Compound & Space group & Theory & Remark & θD [K] & experimental value \\
\hline
lithium calcium osmium oxide LiCa3OsO6 & R-3c, no. 167 & r2SCAN0 & - & 516 & - \\
In4Se3 & Pnnm & B3LYP & it relaxed far from the starting structure & 142 & Debye temperature 198 K (from elastic constants, ultrasonic pulse-echo) \\
europium indium arsenide EuIn2As2 & P63/mmc, no. 194 & HSEsol & - & 260 & - \\
A15 GaV3 & Pm-3n, no. 223 & r2SCANh & - & 480 & Debye temperature 310 K (0 K, calorimetric, argon-quenched from 1250 °C) \\